We ran DFT (PBEsol) on orthorhombic In2GaAsSb2 (Pmn2_1) ([100] axis strained by +2.4%, remaining dimensions unchanged) and found that its average nearest-neighbor distance is 2.630 Å, its shortest As nearest-neighbour distance is 2.468 Å and its longest As–neighbour distance in the first coordination sphere is 2.707 Å.
We ran HSE06 hybrid DFT on a freestanding sheet of HfSSe (remark: doubtful) and found that its EA is 4.74 eV.
We ran DFT (PBE) on rhombohedral Nb3Co8Al (R3m) and found that its enthalpy of formation is -0.20 eV atom⁻¹.
We ran DFT (PBEsol) on rhombohedral GeVN2 (R-3m) and found that its density is 6.417 g/cm³, its average nearest-neighbor distance is 2.110 Å, its unit cell dimension a is 2.917 Å, its unit-cell parameter c is 15.97 Å and its mean Ge-site bond distance (CN = 12) is 2.571 Å.
We ran MACE-MPA-0 (machine-learned potential) on rhombohedral Mn3Fe3GaSi (R3m) (remark: without LO-TO splitting) and found that its top zone-centre optical mode is 343 cm⁻¹.
We ran DFT (PBE) on monoclinic ScInSi2O7 (C2) (under biaxial strain of +2% in the (010) plane) (remark: doubtful) and found that its orientationally averaged effective hole mass (harmonic average) is 2.409 m₀.
Experiment gives InAs (F-43m) a highest zone-centre phonon of 221.8 cm⁻¹ (polycrystal, 295 K, micro-Raman). When cubic InAs (F-43m) is calculated with PET-OMat-S (machine-learned potential) (remark: without LO-TO splitting), the top zone-centre optical mode is 199 cm⁻¹.
We ran DFT (PBE) on a freestanding sheet of Nb2SnMoS8 and found that its electronic density of states near the Fermi level (within about 0.2 eV) is 0.389 states/eV per atom.
When cubic Cs2AgBiBr6 (Fm-3m) ([111] axis strained by -2.25%, remaining dimensions unchanged) is calculated with DFT (PBEsol), the average ε_∞ is 5.594, the long-wavelength refractive index n_∞ averaged over polarisation directions is 2.365 and the double refraction (n_e − n_o) is -0.005.
We ran optB88-vdW on trigonal W2Se3Te (P3m1) (under biaxial strain of -0.5% in the (0001) plane) (remark: doubtful) and found that its m_e* is 0.50 m₀.
We ran WC+SOC on tetragonal CuAuSn (I4/mmm) and found that its electronic density of states near the Fermi level (within about 0.2 eV) is 0.326 states/eV per atom.
Measurements on unstrained Ba3SrTa2O9 (P63/mmc) find a volume of 16.34 Å³/atom (diffraction). We ran PET-OMAD-S+D3(BJ) (machine-learned potential) on hexagonal Ba3SrTa2O9 (P6_3/mmc) (under biaxial strain of -2.4% in the (10-10) plane) and found that its average volume per atom is 15.5 Å3/atom.
We ran MS2 on Pb2ZrTiO6 (Amm2) (remark: doubtful: it includes the strain energy of another functional's geometry) and found that its enthalpy of formation is -2.55 eV atom⁻¹.
When MgZnF4 (Cmmm) (+1.6% uniaxial strain along [010], other dimensions held) is calculated with PET-MAD-S 1.6 (machine-learned potential), the E(ε) − E(0) is 1.789 meV atom⁻¹ and the uniaxial stress σ (positive in tension) is 3.116 GPa.
We ran DFT (PBEsol) on SrAg2ZrSn2 (R3m) (-1.6% biaxial strain in the (0001) plane) and found that its unit cell dimension a is 4.558 Å, its unit-cell parameter c is 24.54 Å, its density is 7.131 g/cm³, its average nearest-neighbor distance is 2.797 Å, its shortest Sr nearest-neighbour distance is 2.977 Å and its longest Sr–neighbour distance in the first coordination sphere is 3.525 Å.
When monoclinic FeCoB2 (P2_1/m) (under biaxial strain of -3% in the (100) plane) is calculated with PET-OMat-S (machine-learned potential), the E(ε) − E(0) is 23.43 meV atom⁻¹ and the half-trace of the in-plane stress tensor (compression negative) is -16.30 GPa.